First-principles data

| formula | space group | system | functional | result | expt. |
|---|---|---|---|---|---|
| FeLiF<sub>4</sub> | #65 | [100] axis strained uniaxially by -0.8% | HSE06 | computed bandgap 4.55 eV | - |
| Pt<sub>3</sub>SrP | #107 | - | HSE06 | D(E) averaged from about 0.2 eV below to about 0.2 eV above E<sub>F</sub> 0.596 states/eV per atom | - |
| R-Nb<sub>2</sub>O<sub>5</sub> | #12 | - | HSE06 | computed bandgap 3.85 eV | Nb2O5 (Pbam): band gap = 3.35 eV (powder, diffuse reflectance) |
| Mg<sub>4</sub>RbP<sub>2</sub>As | #123 | - | sX-LDA | computed minimum direct band gap 1.697 eV | - |